HSE06 gives CuGeF6 in P-1 (temperature: 300) (remark: without scattering by spins) a lattice thermal conductivity in its best direction at 300 K by the Boltzmann equation in HSE06 of 4.81 W/(m K), a mean lattice thermal conductivity with one isotope of each element at 300 K by the Boltzmann equation in HSE06 of 3.60 W/(m K), a lattice thermal conductivity along a at 300 K by the Boltzmann equation in HSE06 of 3.22 W/(m K), a lattice thermal conductivity along b at 300 K by the Boltzmann equation in HSE06 of 3.50 W/(m K) and a lattice thermal conductivity along c at 300 K by the Boltzmann equation in HSE06 of 4.79 W/(m K). HSE06 predicts that FeSn2SbO8 in Cmmm (temperature: 300) (remark: without scattering by spins) has a lattice thermal conductivity in its best direction at 300 K by the Boltzmann equation in HSE06 of 30.59 W/(m K), a mean lattice thermal conductivity with one isotope of each element at 300 K by the Boltzmann equation in HSE06 of 27.98 W/(m K), a lattice thermal conductivity along a at 300 K by the Boltzmann equation in HSE06 of 26.22 W/(m K), a lattice thermal conductivity along b at 300 K by the Boltzmann equation in HSE06 of 25.24 W/(m K) and a lattice thermal conductivity along c at 300 K by the Boltzmann equation in HSE06 of 30.59 W/(m K). HSE06 gives BeSiO3 in Ibam (temperature: 300) a lattice thermal conductivity in its best direction at 300 K by the Boltzmann equation in HSE06 of 37.71 W/(m K), a mean lattice thermal conductivity with one isotope of each element at 300 K by the Boltzmann equation in HSE06 of 30.84 W/(m K), a share of the heat-carrying phonons' scattering that is by four-phonon collisions at 300 K by the Boltzmann equation in HSE06 of 9.7 %, a free path beyond which half of the heat is carried at 300 K by the Boltzmann equation in HSE06 of 96.2 nm, a lattice thermal conductivity along a at 300 K by the Boltzmann equation in HSE06 of 37.71 W/(m K) and a lattice thermal conductivity along b at 300 K by the Boltzmann equation in HSE06 of 25.97 W/(m K). HSE06 predicts that sodium zinc antimonide (NaZnSb) in Pbca (temperature: 300) has a lattice thermal conductivity in its best direction at 300 K by the Boltzmann equation in HSE06 of 1.46 W/(m K), a mean lattice thermal conductivity with one isotope of each element at 300 K by the Boltzmann equation in HSE06 of 1.37 W/(m K), a share of the heat-carrying phonons' scattering that is by four-phonon collisions at 300 K by the Boltzmann equation in HSE06 of 7.0 %, a free path beyond which half of the heat is carried at 300 K by the Boltzmann equation in HSE06 of 15.0 nm, a lattice thermal conductivity along a at 300 K by the Boltzmann equation in HSE06 of 1.46 W/(m K) and a lattice thermal conductivity along b at 300 K by the Boltzmann equation in HSE06 of 1.32 W/(m K). When NaZnSb (P4/nmm) is measured, the thermal conductivity is 1.5 W/(m K) (polycrystal, 100% dense, 295 K, less the electrons' part, total less Wiedemann-Franz part). HSE06 gives argutite (germania) (temperature: 300) a lattice thermal conductivity in its best direction at 300 K by the Boltzmann equation in HSE06 of 62.85 W/(m K), a mean lattice thermal conductivity with one isotope of each element at 300 K by the Boltzmann equation in HSE06 of 48.95 W/(m K), a share of the heat-carrying phonons' scattering that is by four-phonon collisions at 300 K by the Boltzmann equation in HSE06 of 2.5 %, a free path beyond which half of the heat is carried at 300 K by the Boltzmann equation in HSE06 of 64.0 nm, a lattice thermal conductivity along a at 300 K by the Boltzmann equation in HSE06 of 38.29 W/(m K) and a lattice thermal conductivity along b at 300 K by the Boltzmann equation in HSE06 of 38.29 W/(m K). As measured, GeO2 (P42/mnm) has a thermal conductivity of 52.9 W/(m K) (film, 1100 nm, along c, 300 K, time-domain thermoreflectance). HSE06 gives ZnAlAsSe in R3m (temperature: 300, grain: 20) a lattice thermal conductivity in its best direction at 300 K by the Boltzmann equation in HSE06 of 19.10 W/(m K), a mean lattice thermal conductivity with one isotope of each element at 300 K by the Boltzmann equation in HSE06 of 18.96 W/(m K), a share of the heat-carrying phonons' scattering that is by four-phonon collisions at 300 K by the Boltzmann equation in HSE06 of 12.1 %, a free path beyond which half of the heat is carried at 300 K by the Boltzmann equation in HSE06 of 93.6 nm, a lattice thermal conductivity along a at 300 K by the Boltzmann equation in HSE06 of 19.10 W/(m K) and a lattice thermal conductivity along b at 300 K by the Boltzmann equation in HSE06 of 19.10 W/(m K). HSE06 predicts that NdCr(BO3)2 in R-3 (temperature: 300) (remark: without scattering by spins) has a lattice thermal conductivity in its best direction at 300 K by the Boltzmann equation in HSE06 of 6.60 W/(m K), a mean lattice thermal conductivity with one isotope of each element at 300 K by the Boltzmann equation in HSE06 of 6.19 W/(m K), a lattice thermal conductivity along a at 300 K by the Boltzmann equation in HSE06 of 6.60 W/(m K), a lattice thermal conductivity along b at 300 K by the Boltzmann equation in HSE06 of 6.60 W/(m K) and a lattice thermal conductivity along c at 300 K by the Boltzmann equation in HSE06 of 5.06 W/(m K). HSE06 gives 2H-silicon carbide (temperature: 300) a lattice thermal conductivity in its best direction at 300 K by the Boltzmann equation in HSE06 of 554.07 W/(m K), a mean lattice thermal conductivity with one isotope of each element at 300 K by the Boltzmann equation in HSE06 of 602.16 W/(m K), a share of the heat-carrying phonons' scattering that is by four-phonon collisions at 300 K by the Boltzmann equation in HSE06 of 1.3 %, a free path beyond which half of the heat is carried at 300 K by the Boltzmann equation in HSE06 of 1118.9 nm, a lattice thermal conductivity along a at 300 K by the Boltzmann equation in HSE06 of 554.07 W/(m K) and a lattice thermal conductivity along b at 300 K by the Boltzmann equation in HSE06 of 554.07 W/(m K). In the lab, SiC (hexagonal α, P63mc) shows a thermal conductivity of 490 W/(m K) (single crystal, in the basal plane, 298 K). HSE06 gives platinum gallium oxide (Pt2Ga2O7) in P2/m a lattice thermal conductivity in its best direction at 300 K by the Boltzmann equation in HSE06 of 21.22 W/(m K). HSE06 predicts that iron chromium fluoride (FeCrF6) in P312 (temperature: 300) (remark: without scattering by spins) has a lattice thermal conductivity in its best direction at 300 K by the Boltzmann equation in HSE06 of 16.58 W/(m K), a mean lattice thermal conductivity with one isotope of each element at 300 K by the Boltzmann equation in HSE06 of 12.44 W/(m K), a lattice thermal conductivity along a at 300 K by the Boltzmann equation in HSE06 of 10.34 W/(m K), a lattice thermal conductivity along b at 300 K by the Boltzmann equation in HSE06 of 10.34 W/(m K) and a lattice thermal conductivity along c at 300 K by the Boltzmann equation in HSE06 of 16.58 W/(m K). HSE06 predicts that LaSiO2N in P4/mmm (temperature: 300, grain: 20) has a lattice thermal conductivity in its best direction at 300 K by the Boltzmann equation in HSE06 of 12.18 W/(m K), a mean lattice thermal conductivity with one isotope of each element at 300 K by the Boltzmann equation in HSE06 of 11.03 W/(m K), a share of the heat-carrying phonons' scattering that is by four-phonon collisions at 300 K by the Boltzmann equation in HSE06 of 7.0 %, a free path beyond which half of the heat is carried at 300 K by the Boltzmann equation in HSE06 of 12.4 nm, a lattice thermal conductivity along a at 300 K by the Boltzmann equation in HSE06 of 10.42 W/(m K) and a lattice thermal conductivity along b at 300 K by the Boltzmann equation in HSE06 of 10.42 W/(m K). HSE06 gives ilmenite-type magnesium metagermanate in R-3 (temperature: 300) a lattice thermal conductivity in its best direction at 300 K by the Boltzmann equation in HSE06 of 17.48 W/(m K), a mean lattice thermal conductivity with one isotope of each element at 300 K by the Boltzmann equation in HSE06 of 16.71 W/(m K), a share of the heat-carrying phonons' scattering that is by four-phonon collisions at 300 K by the Boltzmann equation in HSE06 of 3.3 %, a free path beyond which half of the heat is carried at 300 K by the Boltzmann equation in HSE06 of 62.6 nm, a lattice thermal conductivity along a at 300 K by the Boltzmann equation in HSE06 of 17.48 W/(m K) and a lattice thermal conductivity along b at 300 K by the Boltzmann equation in HSE06 of 17.48 W/(m K). HSE06 gives Cs2I4O11 in P21 (temperature: 300) a lattice thermal conductivity in its best direction at 300 K by the Boltzmann equation in HSE06 of 0.74 W/(m K), a mean lattice thermal conductivity with one isotope of each element at 300 K by the Boltzmann equation in HSE06 of 0.56 W/(m K), a share of the heat-carrying phonons' scattering that is by four-phonon collisions at 300 K by the Boltzmann equation in HSE06 of 16.7 %, a free path beyond which half of the heat is carried at 300 K by the Boltzmann equation in HSE06 of 5.0 nm, a lattice thermal conductivity along a at 300 K by the Boltzmann equation in HSE06 of 0.71 W/(m K) and a lattice thermal conductivity along b at 300 K by the Boltzmann equation in HSE06 of 0.44 W/(m K). HSE06 predicts that vanadium dioxide (VO2) in I4/m (temperature: 300) (remark: without scattering by spins) has a lattice thermal conductivity in its best direction at 300 K by the Boltzmann equation in HSE06 of 18.53 W/(m K), a mean lattice thermal conductivity with one isotope of each element at 300 K by the Boltzmann equation in HSE06 of 12.00 W/(m K), a lattice thermal conductivity along a at 300 K by the Boltzmann equation in HSE06 of 8.72 W/(m K), a lattice thermal conductivity along b at 300 K by the Boltzmann equation in HSE06 of 8.72 W/(m K) and a lattice thermal conductivity along c at 300 K by the Boltzmann equation in HSE06 of 18.53 W/(m K). As measured, VO2 (P21/c) has a thermal conductivity of 3.5 W/(m K) (polycrystal, 99% dense, 295 K, laser flash). HSE06 predicts that layered LCO (temperature: 300) has a lattice thermal conductivity in its best direction at 300 K by the Boltzmann equation in HSE06 of 33.65 W/(m K), a mean lattice thermal conductivity with one isotope of each element at 300 K by the Boltzmann equation in HSE06 of 25.30 W/(m K), a share of the heat-carrying phonons' scattering that is by four-phonon collisions at 300 K by the Boltzmann equation in HSE06 of 19.6 %, a free path beyond which half of the heat is carried at 300 K by the Boltzmann equation in HSE06 of 23.7 nm, a lattice thermal conductivity along a at 300 K by the Boltzmann equation in HSE06 of 33.65 W/(m K) and a lattice thermal conductivity along b at 300 K by the Boltzmann equation in HSE06 of 33.65 W/(m K). In the lab, it shows a thermal conductivity of 4 W/(m K) (polycrystal, 280 K, steady-state). HSE06 gives nickel bromate (Ni(BrO3)2) in P3 (temperature: 300) (remark: without scattering by spins) a lattice thermal conductivity in its best direction at 300 K by the Boltzmann equation in HSE06 of 1.29 W/(m K), a mean lattice thermal conductivity with one isotope of each element at 300 K by the Boltzmann equation in HSE06 of 1.07 W/(m K), a lattice thermal conductivity along a at 300 K by the Boltzmann equation in HSE06 of 1.29 W/(m K), a lattice thermal conductivity along b at 300 K by the Boltzmann equation in HSE06 of 1.29 W/(m K) and a lattice thermal conductivity along c at 300 K by the Boltzmann equation in HSE06 of 0.63 W/(m K). HSE06 gives Zn7O6S in R3 (temperature: 300) a lattice thermal conductivity in its best direction at 300 K by the Boltzmann equation in HSE06 of 22.30 W/(m K), a mean lattice thermal conductivity with one isotope of each element at 300 K by the Boltzmann equation in HSE06 of 23.06 W/(m K), a share of the heat-carrying phonons' scattering that is by four-phonon collisions at 300 K by the Boltzmann equation in HSE06 of 7.6 %, a free path beyond which half of the heat is carried at 300 K by the Boltzmann equation in HSE06 of 182.0 nm, a lattice thermal conductivity along a at 300 K by the Boltzmann equation in HSE06 of 21.80 W/(m K) and a lattice thermal conductivity along b at 300 K by the Boltzmann equation in HSE06 of 21.80 W/(m K). HSE06 gives sodium cuprate(III) (NaCuO2) in C2/m (temperature: 300) a lattice thermal conductivity in its best direction at 300 K by the Boltzmann equation in HSE06 of 38.24 W/(m K), a mean lattice thermal conductivity with one isotope of each element at 300 K by the Boltzmann equation in HSE06 of 16.81 W/(m K), a share of the heat-carrying phonons' scattering that is by four-phonon collisions at 300 K by the Boltzmann equation in HSE06 of 17.0 %, a free path beyond which half of the heat is carried at 300 K by the Boltzmann equation in HSE06 of 19.7 nm, a lattice thermal conductivity along a at 300 K by the Boltzmann equation in HSE06 of 4.86 W/(m K) and a lattice thermal conductivity along b at 300 K by the Boltzmann equation in HSE06 of 38.24 W/(m K). HSE06 predicts that BeB2CN4 in Pmn21 (temperature: 300) has a lattice thermal conductivity in its best direction at 300 K by the Boltzmann equation in HSE06 of 529.28 W/(m K), a mean lattice thermal conductivity with one isotope of each element at 300 K by the Boltzmann equation in HSE06 of 595.18 W/(m K), a share of the heat-carrying phonons' scattering that is by four-phonon collisions at 300 K by the Boltzmann equation in HSE06 of 0.6 %, a free path beyond which half of the heat is carried at 300 K by the Boltzmann equation in HSE06 of 385.4 nm, a lattice thermal conductivity along a at 300 K by the Boltzmann equation in HSE06 of 465.49 W/(m K) and a lattice thermal conductivity along b at 300 K by the Boltzmann equation in HSE06 of 515.00 W/(m K). HSE06 gives scandia (Sc2O3) in R-3c (temperature: 300) a lattice thermal conductivity in its best direction at 300 K by the Boltzmann equation in HSE06 of 15.81 W/(m K), a mean lattice thermal conductivity with one isotope of each element at 300 K by the Boltzmann equation in HSE06 of 15.79 W/(m K), a share of the heat-carrying phonons' scattering that is by four-phonon collisions at 300 K by the Boltzmann equation in HSE06 of 3.5 %, a free path beyond which half of the heat is carried at 300 K by the Boltzmann equation in HSE06 of 49.9 nm, a lattice thermal conductivity along a at 300 K by the Boltzmann equation in HSE06 of 15.77 W/(m K) and a lattice thermal conductivity along b at 300 K by the Boltzmann equation in HSE06 of 15.77 W/(m K). Experimentally, Sc2O3 (cubic, Ia-3) has a thermal conductivity of 18 W/(m K). HSE06 predicts that zinc beryllium selenide (ZnBeSe2) in P-4m2 (temperature: 300) has a lattice thermal conductivity in its best direction at 300 K by the Boltzmann equation in HSE06 of 24.98 W/(m K), a mean lattice thermal conductivity with one isotope of each element at 300 K by the Boltzmann equation in HSE06 of 25.31 W/(m K), a share of the heat-carrying phonons' scattering that is by four-phonon collisions at 300 K by the Boltzmann equation in HSE06 of 8.4 %, a free path beyond which half of the heat is carried at 300 K by the Boltzmann equation in HSE06 of 116.2 nm, a lattice thermal conductivity along a at 300 K by the Boltzmann equation in HSE06 of 24.98 W/(m K) and a lattice thermal conductivity along b at 300 K by the Boltzmann equation in HSE06 of 24.98 W/(m K). HSE06 gives Cu2BeSiS4 in I-4 (temperature: 300) a lattice thermal conductivity in its best direction at 300 K by the Boltzmann equation in HSE06 of 7.04 W/(m K), a mean lattice thermal conductivity with one isotope of each element at 300 K by the Boltzmann equation in HSE06 of 6.82 W/(m K), a share of the heat-carrying phonons' scattering that is by four-phonon collisions at 300 K by the Boltzmann equation in HSE06 of 12.4 %, a free path beyond which half of the heat is carried at 300 K by the Boltzmann equation in HSE06 of 212.0 nm, a lattice thermal conductivity along a at 300 K by the Boltzmann equation in HSE06 of 6.66 W/(m K) and a lattice thermal conductivity along b at 300 K by the Boltzmann equation in HSE06 of 6.66 W/(m K). HSE06 predicts that ordered Sn0.625Ge0.125Si0.25 in I-4 (temperature: 300) has a lattice thermal conductivity in its best direction at 300 K by the Boltzmann equation in HSE06 of 27.46 W/(m K), a mean lattice thermal conductivity with one isotope of each element at 300 K by the Boltzmann equation in HSE06 of 28.47 W/(m K), a share of the heat-carrying phonons' scattering that is by four-phonon collisions in HSE06 at 300 K of 10 %, a free path beyond which half of the heat is carried at 300 K by the Boltzmann equation in HSE06 of 806.5 nm, a lattice thermal conductivity along a at 300 K by the Boltzmann equation in HSE06 of 27.46 W/(m K) and a lattice thermal conductivity along b at 300 K by the Boltzmann equation in HSE06 of 27.46 W/(m K). HSE06 gives NdLuSc2O6 in Pmc21 (temperature: 300) a lattice thermal conductivity in its best direction at 300 K by the Boltzmann equation in HSE06 of 2.31 W/(m K), a mean lattice thermal conductivity with one isotope of each element at 300 K by the Boltzmann equation in HSE06 of 2.20 W/(m K), a share of the heat-carrying phonons' scattering that is by four-phonon collisions at 300 K by the Boltzmann equation in HSE06 of 20.0 %, a free path beyond which half of the heat is carried at 300 K by the Boltzmann equation in HSE06 of 23.2 nm, a lattice thermal conductivity along a at 300 K by the Boltzmann equation in HSE06 of 2.07 W/(m K) and a lattice thermal conductivity along b at 300 K by the Boltzmann equation in HSE06 of 2.20 W/(m K). HSE06 gives potassium copper oxide (K5Cu3O4) in P-1 (temperature: 300) a lattice thermal conductivity in its best direction at 300 K by the Boltzmann equation in HSE06 of 0.99 W/(m K), a mean lattice thermal conductivity with one isotope of each element at 300 K by the Boltzmann equation in HSE06 of 0.76 W/(m K), a share of the heat-carrying phonons' scattering that is by four-phonon collisions at 300 K by the Boltzmann equation in HSE06 of 18.6 %, a free path beyond which half of the heat is carried at 300 K by the Boltzmann equation in HSE06 of 5.8 nm, a lattice thermal conductivity along a at 300 K by the Boltzmann equation in HSE06 of 0.95 W/(m K) and a lattice thermal conductivity along b at 300 K by the Boltzmann equation in HSE06 of 0.74 W/(m K). HSE06 predicts that LiHf4TiCo5Sb4Te2 in P3m1 (temperature: 300) (remark: k-mesh untested) has a lattice thermal conductivity in its best direction at 300 K by the Boltzmann equation in HSE06 of 5.36 W/(m K), a mean lattice thermal conductivity with one isotope of each element at 300 K by the Boltzmann equation in HSE06 of 3.81 W/(m K), a lattice thermal conductivity along a at 300 K by the Boltzmann equation in HSE06 of 5.36 W/(m K), a lattice thermal conductivity along b at 300 K by the Boltzmann equation in HSE06 of 5.36 W/(m K) and a lattice thermal conductivity along c at 300 K by the Boltzmann equation in HSE06 of 0.57 W/(m K). HSE06 predicts that Ag2NiTeO6 in R3 (temperature: 300) has a lattice thermal conductivity in its best direction at 300 K by the Boltzmann equation in HSE06 of 3.34 W/(m K), a mean lattice thermal conductivity with one isotope of each element at 300 K by the Boltzmann equation in HSE06 of 2.63 W/(m K), a share of the heat-carrying phonons' scattering that is by four-phonon collisions at 300 K by the Boltzmann equation in HSE06 of 11.9 %, a free path beyond which half of the heat is carried at 300 K by the Boltzmann equation in HSE06 of 4.6 nm, a lattice thermal conductivity along a at 300 K by the Boltzmann equation in HSE06 of 3.34 W/(m K) and a lattice thermal conductivity along b at 300 K by the Boltzmann equation in HSE06 of 3.34 W/(m K). HSE06 gives beryllium aluminum sulfide (BeAl4S7) in Cc a lattice thermal conductivity in its best direction at 300 K by the Boltzmann equation in HSE06 of 11.38 W/(m K). HSE06 predicts that copper tantalum oxide (CuTaO3) in R-3c (temperature: 300) has a lattice thermal conductivity in its best direction at 300 K by the Boltzmann equation in HSE06 of 6.19 W/(m K), a mean lattice thermal conductivity with one isotope of each element at 300 K by the Boltzmann equation in HSE06 of 5.50 W/(m K), a share of the heat-carrying phonons' scattering that is by four-phonon collisions at 300 K by the Boltzmann equation in HSE06 of 18.6 %, a free path beyond which half of the heat is carried at 300 K by the Boltzmann equation in HSE06 of 10.3 nm, a lattice thermal conductivity along a at 300 K by the Boltzmann equation in HSE06 of 5.13 W/(m K) and a lattice thermal conductivity along b at 300 K by the Boltzmann equation in HSE06 of 5.13 W/(m K). HSE06 gives CsTiWO4(AsO4) in P3 (temperature: 300) a lattice thermal conductivity in its best direction at 300 K by the Boltzmann equation in HSE06 of 1.04 W/(m K), a mean lattice thermal conductivity with one isotope of each element at 300 K by the Boltzmann equation in HSE06 of 0.83 W/(m K), a share of the heat-carrying phonons' scattering that is by four-phonon collisions at 300 K by the Boltzmann equation in HSE06 of 33.5 %, a free path beyond which half of the heat is carried at 300 K by the Boltzmann equation in HSE06 of 2.2 nm, a lattice thermal conductivity along a at 300 K by the Boltzmann equation in HSE06 of 1.04 W/(m K) and a lattice thermal conductivity along b at 300 K by the Boltzmann equation in HSE06 of 1.04 W/(m K). HSE06 gives zinc sulphide (ZnS) in P42/mnm (temperature: 300) a lattice thermal conductivity in its best direction at 300 K by the Boltzmann equation in HSE06 of 22.06 W/(m K), a mean lattice thermal conductivity with one isotope of each element at 300 K by the Boltzmann equation in HSE06 of 18.82 W/(m K), a share of the heat-carrying phonons' scattering that is by four-phonon collisions at 300 K by the Boltzmann equation in HSE06 of 16.5 %, a free path beyond which half of the heat is carried at 300 K by the Boltzmann equation in HSE06 of 258.8 nm, a lattice thermal conductivity along a at 300 K by the Boltzmann equation in HSE06 of 15.88 W/(m K) and a lattice thermal conductivity along b at 300 K by the Boltzmann equation in HSE06 of 15.88 W/(m K). As measured, ZnS (wurtzite, P63mc) has a thermal conductivity of 27 W/(m K) (in the basal plane). HSE06 gives barium cadmium selenide (Ba2CdSe3) in Pnma (temperature: 300) a lattice thermal conductivity in its best direction at 300 K by the Boltzmann equation in HSE06 of 1.45 W/(m K), a mean lattice thermal conductivity with one isotope of each element at 300 K by the Boltzmann equation in HSE06 of 1.02 W/(m K), a share of the heat-carrying phonons' scattering that is by four-phonon collisions at 300 K by the Boltzmann equation in HSE06 of 10.3 %, a free path beyond which half of the heat is carried at 300 K by the Boltzmann equation in HSE06 of 14.0 nm, a lattice thermal conductivity along a at 300 K by the Boltzmann equation in HSE06 of 0.87 W/(m K) and a lattice thermal conductivity along b at 300 K by the Boltzmann equation in HSE06 of 1.45 W/(m K).